Simulation summary

hexagonal Mg(SH)Cl (P63mc)
functional: r2SCAN+rVV10
layer exfoliation energy: 19.3 meV/Å²
E_exfoliation: 61 meV per atom
work function difference ΔΦ between the two faces of the monolayer: 2.33 eV
monolayer thickness t (top to bottom atomic plane): 3.94 Å
relaxation strain of the exfoliated layer: -0.2 %

triclinic Tl3B3S10(011) surface (P-1), top layer Tl, then Tl and TlS2
functional: DFT (r2SCAN)
isotropic surface stress f (tensile positive): 0.2 N/m

BeAs2 (C2/c), self-trapped hole
functional: DFT (r2SCAN)
remark: no self-trapped carrier was found
self-trapping energy EST: 0.00 eV

orthorhombic FeTe (ferrous telluride) (Cmme)
functional: r2SCAN+rVV10
monolayer thickness t (top to bottom atomic plane): 3.33 Å
relaxation strain of the exfoliated layer: 0.0 %
bulk layer spacing d: 6.22 Å
distance of closest approach between atoms of different layers: 3.99 Å

rhombohedral MgZnSeS (R3m), Li dopant on a Mg site (Li(Mg))
functional: r2SCAN with HSE06 band edges
remark: further charges may be stable
emission bandwidth at 300 K for electron capture by a center of charge 0: 0.45 eV

monoclinic C4H5EuN2O7S (P21/c)
functional: hybrid DFT (HSE06)
theoretical monolayer band gap: 3.00 eV

orthorhombic TmNiGe2(131) surface (Cmcm), top layer Ni, then Ge
functional: DFT (r2SCAN)
perpendicular relaxation of the outermost nickel atoms away from the slab's central plane: -0.37 Å

AgCuAl2O4 (P-6m2)
functional: DFT (r2SCAN)
average volume per atom: 10.5 Å^3/atom

LiMg2RuH7 (P63/mmc), Zn on Li's site, in equilibrium with the phases into which the crystal would decompose
functional: r2SCAN with HSE06 band edges
defect formation energy ΔHD,q (q = +1, EF = EV): -1.67 eV
defect formation energy ΔHD,q (q = 0, EF = EV): 2.77 eV
defect formation energy ΔHD,q (q = -1, EF = EV): 5.80 eV

orthorhombic CuInZrSe3 (Cmcm), interstitial Se (Se(i)), in the growth that favours it most
functional: r2SCAN with HSE06 band edges
remark: further charges may be stable
formation energy for EF in the middle of the band gap: 2.35 eV

X1-lanthanum monosilicate(10-1) surface, top layer O, then 2 O and La, from the bulk band edges
functional: hybrid DFT (HSE06)
conduction band minimum below the vacuum level: 0.93 eV

orthorhombic MgGaF5 (C2221), interstitial Mg (Mg(i))
functional: r2SCAN with HSE06 band edges
remark: further charges may be stable
spectral width of the emission at T = 300 K (h⁺ capture, initial q = +1): 0.98 eV

orthorhombic MoTe2 (molybdenum(IV) telluride) (Cmce)
functional: r2SCAN+rVV10
heat of formation: -0.29 eV per atom
expt.: MoTe2 (P21/m): formation enthalpy = -84 kJ/mol (powder, 298.15 K, quoted from O'Hare and Hope)

C12H18Br4 (Cc), H vacancy, site 4a at 0.39 0.4 0.06, in equilibrium with the phases into which the crystal would decompose
functional: r2SCAN+rVV10 with HSE06 band edges
remark: further charges may be stable
formation energy for EF in the middle of the band gap: 1.14 eV

cubic zirconium(IV) oxide(111) surface (Fm-3m), top layer O, then Zr
functional: DFT (r2SCAN)
perpendicular relaxation of the outermost oxygen atoms away from the slab's central plane: 0.01 Å

hexagonal MoNiP2(0001) surface (P63/mmc), top layer a half-occupied layer of Ni, then P
functional: DFT (r2SCAN)
perpendicular relaxation of the outermost nickel atoms away from the slab's central plane: -0.24 Å